LiH9C5O2 (No. 14)
functional: r2SCAN+rVV10
volume per atom: 8.4 A^3/atom
experiment: volume = 9.21 Å³/atom (298 K, diffraction)

InCu3Te4 (No. 121), v_Cu^{0}
functional: r2SCAN+rVV10
net moment change per monovacancy (ΔM_vac): 0.00 Bohr magnetons